LaVI5O16 (space group P21/c); BEEF-vdW; lattice parameter a 7.766 angstrom; length of lattice vector b 18.496 angstrom; unit-cell parameter c 12.856 angstrom; lattice parameter β 124.36 degrees
B6Yb (space group Pm-3m, cubic); LAK; longitudinal sound velocity 7.00 km s⁻¹; transverse elastic wave velocity 3.98 km s⁻¹; Debye characteristic temperature 559 K [observed: Debye temperature 274 K]
β-Cs2O4S; LDA; highest vibrational frequency at Γ including longitudinal-transverse optical splitting 1154 cm^-1
Ce3Ga3Ge2O10S3 (space group P-62c, hexagonal); SCAN (remark: in its own antiferromagnetic order); net magnetic moment μ 0.00 μB per atom
Fe2BP3O12 (space group P63/m); r2SCAN+D3 (remark: D3 may have made this false); lattice parameter a 7.997 angstrom; unit-cell parameter c 7.407 angstrom [observed: a = 8.035, c = 7.416 Å (hexagonal, single crystal)]
stannite CdCu2Se4Sn; r2SCANh; atomic volume 24.5 Å³/atom [observed: volume 24.26 Å³/atom (diffraction)]
TmIn3 (space group Pm-3m); r2SCAN+D3; lattice parameter a 4.544 angstrom [observed: a = 4.455 Å (diffraction)]
Li2MoO6Te (space group P21/c, monoclinic), r²SCAN-relaxed geometry; G0W0 from r2SCAN; calculated E_gap 5.21 eV
Cs2F6KMn (space group Fm-3m, cubic); LAK; atomic volume 18.3 Å³/atom
hcp Tb; optB86b-vdW; lattice parameter a 3.571 angstrom; unit-cell parameter c 5.598 angstrom [observed: a = 3.606, c = 5.697 Å (α, close-packed hexagonal, 297 K)]
β-GeS2 (space group P21/c, monoclinic), structure relaxed with r2SCAN+rVV10; G0W0 from r2SCAN; calculated smallest direct band-gap energy Eg,dir 4.10 eV
beta-BeI2; OFR2; formation energy per atom -0.61 eV/atom [observed: BeI2 (phase not stated): formation enthalpy -189 kJ/mol (298 K)]
Br5Nb (space group P-1, triclinic); RPBE (remark: it relaxed far from the starting structure); formation energy per atom -0.92 eV/atom [observed: Br5Nb (monoclinic): formation enthalpy -556 kJ/mol (298 K)]
Au2Zr (space group I4/mmm, tetragonal); HSEsol; formation energy per atom -0.64 eV/atom
half-Heusler TiCoSb (space group F-43m); vdW-DF2; calculated E_gap 0.96 eV
hexagonal close-packed Ru; RPBE; atomic volume 14.0 Å³/atom [observed: volume 13.55 Å³/atom (diffraction)]
cubic FeGe; MS2; calculated smallest direct band-gap energy Eg,dir 0.54 eV
1T-S2Zr (space group P-3m1, trigonal); BLYP (remark: it relaxed far from the starting structure); highest vibrational frequency at Γ including longitudinal-transverse optical splitting 318 cm^-1
full-Heusler MnNi2Sn; PBE0; lattice parameter a 6.051 angstrom [observed: a = 6.052 Å]
red bronze KMo3O9 (space group C2/m, monoclinic); LDA; Mo spin magnetic moment ms 0.00 μB
zircon-type CeO4V; r2SCAN+D4 (remark: in its own antiferromagnetic order); net magnetic moment μ 0.00 μB per atom
MAX-phase AlCCr2; vdW-DF-cx (remark: in its own antiferromagnetic order); net magnetic moment μ 0.00 μB per atom
vaesite (NiS2); BLYP; atomic volume 16.3 Å³/atom [observed: volume 15.33 Å³/atom (diffraction)]
NbSe3 (space group P21/m, monoclinic); PBE; lattice parameter a 10.830 angstrom; length of lattice vector b 3.508 angstrom; unit-cell parameter c 16.081 angstrom; lattice parameter β 111.13 degrees